{"formula": "rhombohedral Li4NCl", "sg": "No. 166", "xc": "DFT (PBEsol)", "Hill shear modulus [GPa]": 31.78, "Young's modulus (Voigt–Reuss–Hill average) [GPa]": 76.11, "C11 [GPa]": 95.46, "C12 [GPa]": 25.77, "C13 [GPa]": 15.80}
{"formula": "δ-hafnium mononitride", "xc": "DFT (r2SCAN)", "electronic DOS in a window of about ±0.2 eV centered on the Fermi energy [states/eV per atom]": 0.295, "mean Fermi speed [10⁵ m/s]": 11.21, "Hill shear modulus [GPa]": 168.8, "Young's modulus (Voigt–Reuss–Hill average) [GPa]": 424.7, "C11 [GPa]": 630.5, "C12 [GPa]": 123.5, "measured": "shear modulus 141 GPa (isotropic average), Young's modulus 464 GPa (NaCl type), C11 679 GPa (rock salt), C12 119 GPa (rock salt)"}
{"formula": "Hg2Mg3S4Se", "sg": "R3m", "xc": "PET-MAD-S 1.6 (machine-learned potential)", "V/N [A^3/atom]": 24.7}
{"formula": "CdHgSeTe", "sg": "R3m", "case": "-0.5% uniaxial strain along [0001]", "xc": "Stillinger-Weber (force field)", "total energy per atom referenced to zero strain [meV/atom]": 0.138, "longitudinal stress in uniaxial tension (+) or compression (−) [GPa]": -0.289}
{"formula": "tetragonal Nd2VCrO6", "sg": "No. 123", "case": "external pressure of 8 GPa", "xc": "DFT (r2SCAN)", "magnetic moment per atom [μB per atom]": 1.10}
{"formula": "Sr2NbTiO6", "sg": "P4/mmm", "xc": "DFT (r2SCAN)", "electronic DOS in a window of about ±0.2 eV centered on the Fermi energy [states/eV per atom]": 0.186}
{"formula": "monoclinic MnSbS2Br", "sg": "No. 12", "case": "antiferromagnetic order between adjacent (001) planes", "xc": "DFT (PBEsol)", "V/N [A^3/atom]": 21.7, "measured": "MnSbS2Br (C2/m): volume 23.38 Å³/atom (diffraction)"}
{"formula": "cubic sodium hexachlorostannate(IV) (Na2SnCl6)", "sg": "No. 225", "xc": "DFT (r2SCAN)", "remark": "doubtful", "harmonic average of the effective mass of holes over crystal directions [m0]": 1.358}
{"formula": "tetragonal InLiO", "sg": "No. 123", "case": "under biaxial strain of -0.75% in the (001) plane", "xc": "DFT (r2SCAN)", "electronic DOS in a window of about ±0.2 eV centered on the Fermi energy [states/eV per atom]": 0.121, "total energy per atom referenced to zero strain [meV/atom]": 1.059, "mean in-plane stress σ∥ (positive = tensile) [GPa]": -1.320}
{"formula": "WTe2", "case": "sheet, +1% biaxial strain in its plane", "xc": "PET-OMAD-S (machine-learned potential)", "minimum optical phonon frequency ω_min at the Γ point (imaginary modes negative) [1/cm]": 119.6}
{"formula": "trigonal InB2Sb3", "sg": "No. 156", "xc": "DFT (r2SCAN)", "electronic DOS in a window of about ±0.4 eV centered on the Fermi energy [states/eV per atom]": 0.334}
{"formula": "rhombohedral magnesium metagermanate (MgGeO3)", "sg": "No. 155", "xc": "DFT (PBEsol)", "minimum optical phonon frequency ω_min at the Γ point (imaginary modes negative) [1/cm]": 210.1, "average ε∞": 3.808, "long-wavelength refractive index n∞ averaged over polarisation directions": 1.951, "linear birefringence (e-ray index minus o-ray index)": 0.036, "measured": "MgGeO3 (phase not stated): refractive index 1.759 (at 589 nm, greatest principal value)"}
{"formula": "39R-SiC", "sg": "R3m", "case": "+4.5% biaxial strain in the (0001) plane, other dimensions held", "xc": "Tersoff (force field)", "total energy per atom referenced to zero strain [meV/atom]": 71.71, "mean in-plane stress σ∥ (positive = tensile) [GPa]": 22.34}
{"formula": "cubic SrTiO3", "sg": "Pm-3m", "case": "-2% uniaxial strain along [001]", "xc": "DFT (LDA)", "minimum optical phonon frequency ω_min at the Γ point (imaginary modes negative) [1/cm]": -99.20, "average ε∞": 6.303, "measured": "unstrained SrTiO3 (perovskite, Pm-3m): electronic permittivity 5.2"}
{"formula": "orthorhombic Pt3Cu", "sg": "No. 47", "case": "uniaxial [001] strain of -1.2%", "xc": "DFT (PBE)", "remark": "doubtful", "longitudinal stress in uniaxial tension (+) or compression (−) [GPa]": -2.673}
{"formula": "hexagonal LaGa2", "sg": "No. 191", "case": "using the SrGa2 cell parameters", "xc": "DFT (r2SCAN)", "avg. NN distance rNN [angstrom]": 2.811, "mean bond length between the La site and its 12 nearest neighbours [angstrom]": 3.449}